Compound & Symmetry & System & experiment & Method & Result \\
\hline
Mg2CdO3 & P-3m1 & -0.8% biaxial strain in the (10-10) plane & - & mBEEF & calculated E_g^dir 2.910 eV \\
GeSi7 & P-4m2 & (001) in-plane biaxial strain of +4.5%, no out-of-plane cell relaxation & - & HSE06 & calculated E_g^dir 0.983 eV \\
ScAuGe & F-43m & ε_[111] = -1.6%, uniaxial & - & r2SCANh & calculated E_g^dir 1.306 eV \\
ScZn3GaO6 & R3m & - & - & PBEsol & calculated E_g^dir 1.599 eV \\
Hf2GeSiO8 & Cmm2 & - & - & r²SCAN & calculated E_g^dir 3.452 eV \\
Ag2In2SeS3 & C2 & (001)-plane biaxial strain: +1% & - & HSE06 & calculated E_g^dir 1.365 eV; strain energy E_s 1.016 meV/atom; ⟨σ_∥⟩ (tension positive) 0.631 GPa \\
In2GaAs3 & I-4m2 & - & - & HSE06 & calculated E_g^dir 0.500 eV \\
GaAl7N8 & Cmmm & +2% biaxial strain in the (001) plane, other dimensions held & - & r²SCAN & calculated E_g^dir 4.106 eV \\
TlK4CuO2S & P4/mmm & - & - & evGW0@r2SCAN & calculated E_g^dir 2.473 eV \\
InAl3As2Sb2 & R3m & - & - & AM05 & calculated E_g^dir 0.373 eV \\
MgZn4SSe4 & R3m & - & - & PBEsol+U & calculated E_g^dir 1.579 eV \\
MgZn2CdS2Se2 & Pm & - & - & DSH & calculated E_g^dir 3.249 eV \\
NaLuPo2 & R-3m & ε_[11-20] = +0.8%, uniaxial & - & revTPSS & calculated E_g^dir 1.400 eV \\
FrLuS2 & P63/mmc & fixed FrLuSe2 cell & - & HSE06 & calculated E_g^dir 2.883 eV \\
B-tantalum pentoxide & C2/c & (001)-plane biaxial strain: -1.5% & unstrained Ta2O5 (Amm2): band gap = 4.0 eV (powder, diffuse reflectance) & HSE06 & calculated E_g^dir 5.050 eV \\
stannite Cu2ZnSiTe4 & I-42m & -1.2% biaxial strain in the (100) plane & unstrained Cu2ZnSiTe4 (stannite, I-42m): band gap = 1.47 eV (300 K, direct) & HISS+SOC & calculated E_g^dir 1.286 eV; strain energy E_s 1.897 meV/atom; ⟨σ_∥⟩ (tension positive) -0.960 GPa \\
Hg3ZnSeTe3 & Cm & - & - & HSE06 & calculated E_g^dir 0.208 eV \\
InGaPAs & Pmm2 & -3.6% uniaxial strain along [001] & - & HSE06 & calculated E_g^dir 1.240 eV \\
SrGaTlS4 & P4/nbm & - & - & HSE06 & calculated E_g^dir 2.941 eV; directional harmonic mean hole mass ⟨1/m_h*⟩⁻¹ 1.069 m_0; Hill shear modulus 17.97 GPa; isotropic Young's modulus in the Voigt–Reuss–Hill (VRH) scheme 45.53 GPa; c11 49.00 GPa; c12 21.25 GPa \\
ZrOSe & P4/nmm & - & - & SOGGA11-X & calculated E_g^dir 3.058 eV \\
Ag2CdGeS4 & I-42m & - & Ag2CdGeS4 (Pna21): band gap = 2.32 eV (UV/vis/NIR diffuse reflectance) & B1WC & calculated E_g^dir 1.537 eV \\
Ga2CS & P-4m2 & - & - & PBE0 & calculated E_g^dir 3.451 eV \\
Sn2SiS2Se4 & P3m1 & - & - & HSE06+D3 & calculated E_g^dir 1.400 eV \\
BeCdO2 & I-42d & at 1.5 GPa & - & TPSSh & calculated E_g^dir 2.408 eV \\
SrCa2F6 & P-31m & (0001)-plane biaxial strain: +0.8% & - & PBEsol & calculated E_g^dir 6.667 eV \\
Zr4PdPt3Ge4 & P-43m & - & - & rSCAN & calculated E_g^dir 1.072 eV \\
TaPtTl & F-43m & - & - & DD-r2SCANH & calculated E_g^dir 1.416 eV \\
Ba4P2FBr & P2/m & - & - & rev-vdW-DF2 & calculated E_g^dir 0.981 eV \\
SrAcInO4 & I4mm & - & - & HSE06 & calculated E_g^dir 4.917 eV \\
H4GeNCl3 & R3 & - & - & LDA & calculated E_g^dir 1.814 eV \\
CsKRb2Mg4P4 & I4mm & - & - & LDA & calculated E_g^dir 1.376 eV \\
Al2ZrO5 & Cmcm & (001)-plane biaxial strain: +1% & - & HSE06 & calculated E_g^dir 6.598 eV \\